{"compound": "Be4CsP3", "space_group": "P4/mmm", "method": "GLLB-SC", "computed smallest direct gap [eV]": 1.751}
{"compound": "Al3NiSc3Si2", "space_group": "P-62m", "method": "HSE06", "remark": "doubtful: it includes the strain energy of another functional's geometry", "energy of formation [eV/atom]": -0.80}
{"compound": "Ca2Pd", "space_group": "I4/mmm", "method": "PBEsol", "remark": "without LO-TO splitting", "top optical phonon [cm-1]": 211}
{"compound": "cubic NO2", "method": "rVV10", "lowest optical phonon at the zone centre (negative if imaginary) [cm⁻¹]": 56.27}
{"compound": "AlAs3GaIn", "space_group": "C2221", "method": "PBEsol", "remark": "doubtful: two programs disagree under PBEsol", "mean electronic relative permittivity": 12.73, "long-wavelength refractive index (mean over directions)": 3.569}
{"compound": "α′-Ag3In", "space_group": "Pm-3m", "system": "+1% uniaxial strain along [111]", "method": "HISS", "remark": "doubtful: the k-mesh, or the interpolation on it, may be too coarse; without LO-TO splitting", "top optical phonon [cm-1]": 146}
{"compound": "PbFCl-type FLaS", "method": "r2SCAN", "computed smallest direct gap [eV]": 1.872, "experiment": "band gap = 2.71 eV (powder, diffuse reflectance)"}
{"compound": "Al4N3P", "space_group": "P-43m", "system": "at 4 gigapascals", "method": "r2SCAN", "lattice constant a [Å]": 4.614, "density [g/cm³]": 3.059, "mean distance to the nearest neighbour [Å]": 1.974, "shortest distance from Al to its first shell of neighbours [Å]": 1.945, "longest distance from Al to its first shell of neighbours [Å]": 2.178, "change in volume [%]": -2.312}
{"compound": "AlLa2Zn3", "space_group": "Cm", "system": "fixed Y2Zn3Al cell", "method": "r2SCAN+SOC", "computed band gap [eV]": 0.00}
{"compound": "Ti4BN3", "space_group": "R-3m", "method": "PBEsol", "density of states within about 0.2 eV of the Fermi level [states/eV per atom]": 0.356, "shear modulus (Hill average) [GPa]": 169.3, "Young's modulus (Hill average) [GPa]": 419.6, "elastic constant C11 [GPa]": 471.8, "elastic constant C12 [GPa]": 169.7, "elastic constant C13 [GPa]": 166.7}
{"compound": "Be2Cd3S3Te2", "space_group": "R3m", "method": "HSE06", "computed band gap [eV]": 0.88}
{"compound": "chalcopyrite CuBSe2", "space_group": "I-42d", "method": "PET-OMAD-S (machine-learned potential)", "elastic constant C44 [GPa]": 62.51, "Poisson's ratio (Hill average)": 0.280, "longitudinal speed of sound in a polycrystal [km/s]": 5.271, "transverse speed of sound in a polycrystal [km/s]": 2.914, "elastic Debye temperature [K]": 379.4}
{"compound": "GaO4V", "space_group": "I-4", "method": "PET-OMAD-S (machine-learned potential)", "shear modulus (Hill average) [GPa]": 12.91, "Young's modulus (Hill average) [GPa]": 27.28, "elastic constant C11 [GPa]": 33.05, "elastic constant C12 [GPa]": -13.98, "elastic constant C13 [GPa]": 7.09, "elastic constant C33 [GPa]": 34.02}
{"compound": "Sc4SnO2Se", "space_group": "P-6m2", "method": "HSE06", "density of states within about 0.2 eV of the Fermi level [states/eV per atom]": 0.320}
{"compound": "VTa3Nb2C6", "space_group": "P3m1", "method": "r2SCAN", "density [g/cm³]": 10.90, "mean distance to the nearest neighbour [Å]": 2.201, "lattice constant a [Å]": 3.134, "lattice constant c [Å]": 15.26, "mean distance from the V site to its 6 nearest neighbours [Å]": 2.149}
{"compound": "ZnGeAs2", "space_group": "P-4m2", "method": "PBEsol", "lowest optical phonon at the zone centre (negative if imaginary) [cm⁻¹]": 65.96, "mean lattice thermal conductivity at 300 K [W/(m K)]": 21.66, "lattice thermal conductivity across the c axis at 300 K [W/(m K)]": 22.76, "lattice thermal conductivity along the c axis at 300 K [W/(m K)]": 19.46, "mean lattice thermal conductivity at 300 K with a single isotope of each element [W/(m K)]": 22.48, "experiment": "ZnGeAs2 (I-42d): thermal conductivity = 11 W/(m K) (300 K); ZnGeAs2 (chalcopyrite, I-42d): thermal conductivity = 0.114 W/(cm K)"}
{"compound": "OPYZn", "space_group": "R-3m", "system": "strained +6.75% in shear between [1-100] and [11-20]", "method": "HSE06", "computed smallest direct gap [eV]": 1.855, "energy relative to the unstrained cell [meV/atom]": 14.54, "shear stress [GPa]": 4.169}
{"compound": "HInRbSb", "space_group": "P3m1", "method": "PBEsol", "hole mass (harmonic mean over directions) [m_e]": 0.128, "shear modulus (Hill average) [GPa]": 14.08, "Young's modulus (Hill average) [GPa]": 34.95, "elastic constant C11 [GPa]": 60.68, "elastic constant C12 [GPa]": 19.72}
{"compound": "TlInZnSiTe4", "space_group": "I222", "system": "+0.5% uniaxial strain along [100]", "method": "r2SCAN", "volume [Å³/atom]": 31.0}
{"compound": "BiOI", "space_group": "C2/m", "method": "HSE06+D3(BJ)", "remark": "without LO-TO splitting", "top optical phonon [cm-1]": 515}
{"compound": "AlInSc3Zn", "space_group": "I4/mmm", "method": "r2SCAN", "density of states within about 0.4 eV of the Fermi level [states/eV per atom]": 0.569, "highest zone-centre vibration of the computed cell [cm⁻¹]": 291.2, "energy of mixing from Sc3ZnAl2 and Sc3ZnIn2 in the P4/mmm structure [meV/atom]": 14.00}
{"compound": "CaCu2InS4", "space_group": "I-42m", "method": "PET-MAD-S 1.6 (machine-learned potential)", "remark": "without LO-TO splitting", "top optical phonon [cm-1]": 346}
{"compound": "ordered W0.5Mo0.5Pt", "space_group": "P4/mmm", "method": "PBEsol", "energy of formation [eV/atom]": -0.24}
{"compound": "ordered Cd0.25Zn0.75Se0.25Te0.75", "space_group": "Amm2", "system": "+0.5% biaxial strain parallel to (010)", "method": "r2SCAN", "static permittivity": 10.6}
{"compound": "Hg7S2Se3Te2", "space_group": "R3m", "method": "PET-OMAD-S (machine-learned potential)", "lowest optical phonon at the zone centre (negative if imaginary) [cm⁻¹]": 12.78}
{"compound": "Rb4K4SeS3", "space_group": "Pm", "method": "PBEsol", "hole mass (harmonic mean over directions) [m_e]": 1.525, "shear modulus (Hill average) [GPa]": 9.77, "Young's modulus (Hill average) [GPa]": 25.10, "highest zone-centre vibration of the computed cell [cm⁻¹]": 189.8, "energy of mixing from RbKS and RbKSe in the Pnma structure [meV/atom]": 1.886, "Poisson's ratio (Hill average)": 0.285}
{"compound": "MoN2Ti", "space_group": "Amm2", "method": "LDA", "computed band gap [eV]": 0.00}
{"compound": "β-Nb2C", "space_group": "P-31m", "method": "MS-PBEl", "computed band gap [eV]": 0.00, "experiment": "NbC0.5 (alloy, orthorhombic): band gap = 0 eV (a metal, no gap)"}
{"compound": "AlMoRh2", "space_group": "P4/mmm", "method": "LDA", "density of states within about 0.2 eV of the Fermi level [states/eV per atom]": 0.371, "mean Fermi velocity [10⁵ m/s]": 5.319}
{"compound": "Au3Sb", "space_group": "I4/mmm", "method": "PBEsol", "density of states within about 0.2 eV of the Fermi level [states/eV per atom]": 0.413, "mean Fermi velocity [10⁵ m/s]": 7.256, "Drude plasma energy (mean over directions) [eV]": 6.111, "Drude plasma energy (in the basal plane) [eV]": 6.210, "Drude plasma energy (along c) [eV]": 5.910, "resistivity times mean free path, ρλ (mean over directions) [10⁻¹⁶ Ω m²]": 11.42}
{"compound": "CoFeNi2", "space_group": "P4/mmm", "method": "AM05", "density of states within about 0.4 eV of the Fermi level [states/eV per atom]": 0.876, "spin polarisation near the Fermi level [%]": -44.55, "largest spin moment on one atom [μB]": 2.724}
{"compound": "Br6Cu2Ru", "space_group": "R-3", "method": "r2SCAN+rVV10", "volume [Å³/atom]": 23.5}